TiKCsF$_6$ (space group P312, #149), fixed CsKZrF$_6$ cell
functional: HSE06 hybrid DFT
calculated smallest direct gap: 7.201 eV

InK$_2$CsCl$_6$ (space group R3, #146), (0001) biaxial strain, ε = +2%
functional: LAK
calculated smallest direct gap: 4.681 eV

ZnMgSiO$_4$ (space group Imma, #74)
functional: DD-r²SCANH+SOC
calculated smallest direct gap: 6.594 eV

BeCdSSe (space group P3m1, #156)
functional: DFT-LDA
calculated smallest direct gap: 0.675 eV

orthorhombic BaSi$_2$
functional: HSE06 hybrid DFT
calculated smallest direct gap: 1.503 eV
experimental value: BaSi2 (Pnma): smallest direct gap 1.39 eV (film, 500 nm, 295 K, direct absorption edge from photocurrent spectrum)

Zn$_3$BeS$_4$ (space group P$\bar{4}$m2, #115)
functional: GW (G₀W₀@r²SCAN)
calculated smallest direct gap: 4.168 eV

ordered Mg$_{0.25}$Cd$_{0.25}$Zn$_{0.5}$S (space group R3m, #160)
functional: WC
calculated smallest direct gap: 1.518 eV

Zn4Se3Te (space group Pmm2)
functional: TASK
calculated smallest direct gap: 2.398 eV